Simulation summary

Be₇SnTe₈ (space group No. 156)
functional: PBEsol
bulk modulus: 56 GPa

Ta₂CSe₂ (space group No. 164), spin-orbit: if heavy
functional: the Boltzmann equation for a metal (r2SCAN, scaled by Ziman's formula, with PBEsol's spin-orbit correction)
phonon-limited resistivity at 77 K by Ziman's formula in r2SCAN, with any correction for spin-orbit coupling: 8.98 μΩ cm

Sr3Pb3Cu3Sn3SbS16 (space group R3c), temperature: 300
functional: Boltzmann equation in PET-MAD, on a structure that the potential relaxed and DFT didn't
share of the lattice thermal conductivity that is tunnelling between modes at 300 K by the Boltzmann equation in a learned potential: 57.92 %
share of the heat-carrying phonons' scattering that is by four-phonon collisions at 300 K by the Boltzmann equation in a learned potential: 12.4 %
free path beyond which half of the heat is carried at 300 K by the Boltzmann equation in a learned potential: 25.4 nm
lattice thermal conductivity along a at 300 K by the Boltzmann equation in a learned potential: 0.40 W/(m K)
lattice thermal conductivity along b at 300 K by the Boltzmann equation in a learned potential: 0.40 W/(m K)
lattice thermal conductivity along c at 300 K by the Boltzmann equation in a learned potential: 0.42 W/(m K)

Li₂Zn₃Ge₃O₄N₄ (space group No. 17), temperature: 300
functional: Boltzmann equation in PET-MAD, on a structure that the potential relaxed and DFT didn't
mean lattice thermal conductivity at 300 K by the Boltzmann equation in a learned potential: 21.29 W/(m K)
mean lattice thermal conductivity with one isotope of each element at 300 K by the Boltzmann equation in a learned potential: 23.38 W/(m K)
mean width of the phonons, as a share of their frequency, at 300 K by the Boltzmann equation in a learned potential: 0.62 %
share of the lattice thermal conductivity that is tunnelling between modes at 300 K by the Boltzmann equation in a learned potential: 1.49 %
share of the heat-carrying phonons' scattering that is by four-phonon collisions at 300 K by the Boltzmann equation in a learned potential: 3.7 %
free path beyond which half of the heat is carried at 300 K by the Boltzmann equation in a learned potential: 129.1 nm

KNaLiAs (space group No. 186)
functional: r²SCAN
formation energy: -0.58 eV per atom

FeCrRhO₄ (space group No. 74)
functional: r2SCAN+U
formation energy: -1.66 eV per atom

MnCo(110) surface (space group No. 221)
functional: r²SCAN
surface energy: 2.44 J/m²

Mg3W2Mo3N10 (space group Cmcm), (101) surface
functional: r²SCAN
surface energy: 1.35 J/m²

MgSc₂S₃(103) surface (space group No. 71)
functional: r2SCAN+rVV10
surface energy: 0.74 J/m²

Sr2OI2 (space group Ibam)
functional: r²SCAN
shear modulus: 10 GPa
Young's modulus: 28 GPa

lithium monosilicide (space group No. 88)
functional: r²SCAN
volume: 15.6 Å³ per atom
expt.: volume 15.70 Å³/atom (293 K, diffraction)

RuOs₃Ge₄ (space group No. 146)
functional: HSE06
theoretical band gap: 0.81 eV

Mg2InPN4 (space group Pmn21)
functional: HSE06
theoretical band gap: 3.27 eV

ordered Hf₀.₅Zr₀.₅Si (space group No. 38), spin-orbit: if heavy
functional: the Boltzmann equation for a metal (on r2SCAN's electron-phonon coupling, with PBEsol's spin-orbit correction)
phonon-limited resistivity at 300 K in r2SCAN, with any correction for spin-orbit coupling: 13.98 μΩ cm
phonon-limited resistivity at 300 K along the best direction: 11.88 μΩ cm
ratio of the highest to the lowest resistivity by direction: 1.29
mean free path of electrons at 300 K in r2SCAN, with any correction for spin-orbit coupling: 19.4 nm
Drude lifetime of the electrons at 300 K in r2SCAN, with any correction for spin-orbit coupling: 27.9 fs
resistivity at 300 K of a square wire 8 nm wide in r2SCAN, with any correction for spin-orbit coupling: 36.2 μΩ cm

LiAgIn₂Se₄ (space group No. 82)
functional: r²SCAN
magnetic moment: 0.00 μB per atom

orthorhombic MgGeN2 (space group Pna21)
functional: r2SCAN+rVV10
magnetic moment: 0.00 μB per atom

Cs₄Na₂Y₂(O₂)F₁₀ (space group No. 71)
functional: r2SCAN+rVV10
density: 4.36 g/cm³
cohesive energy: 4.73 eV/atom

BaPr₃Cu₄ (space group No. 156)
functional: r2SCAN+rVV10
bulk modulus: 36 GPa

LaAlF₆ (space group No. 166)
functional: HSE06, on the structure from r2SCAN
electronic permittivity in HSE06: 2.40

Al₅Pb₂Te₂(001) surface (space group No. 83)
functional: r2SCAN+rVV10
surface energy: 0.34 J/m²

Cs12Li5AuTa6O24 (space group Cm), (100) surface
functional: r²SCAN
remark: may be polar
surface energy: 0.26 J/m²

Sc₂TcAu (space group No. 225)
functional: r²SCAN
formation energy: -0.54 eV per atom

PbAs₂Te₄(111̄) surface (space group No. 12)
functional: r2SCAN+rVV10
remark: perhaps lowered by a distortion
surface energy: 0.32 J/m²

Cu₃In₂AlO₆ (space group No. 193), temperature: 300, grain: 50
functional: Boltzmann equation in PET-MAD, on a structure that the potential relaxed and DFT didn't
mean lattice thermal conductivity in grains of 50 nm at 300 K by the Boltzmann equation in a learned potential: 6.24 W/(m K)

Li₄CrVO₆ (space group No. 5)
functional: r2SCAN+U
theoretical least direct gap: 1.59 eV

GaHfNI (space group No. 63)
functional: r2SCAN+rVV10, from the optical spectrum
plasma energy of the free electrons: 4.78 eV

Ag4ZnP12 (space group P21)
functional: r²SCAN
volume: 19.0 Å³ per atom

LiCaCuSiS₄ (space group No. 144)
functional: r²SCAN
magnetic moment: 0.00 μB per atom

In₃Al₂BiSb₄(112̄3) surface (space group No. 160)
functional: r2SCAN+rVV10
remark: may be polar
surface energy: 0.68 J/m²

YWO₄ (space group No. 65)
functional: r2SCAN+U
lowest optical vibration: 60 cm⁻¹

LiIn₂S₄ (space group No. 227)
functional: LDA
theoretical band gap: 0.00 eV

SiF (space group P-3m1)
functional: r2SCAN+rVV10
magnetic moment: 0.00 μB per atom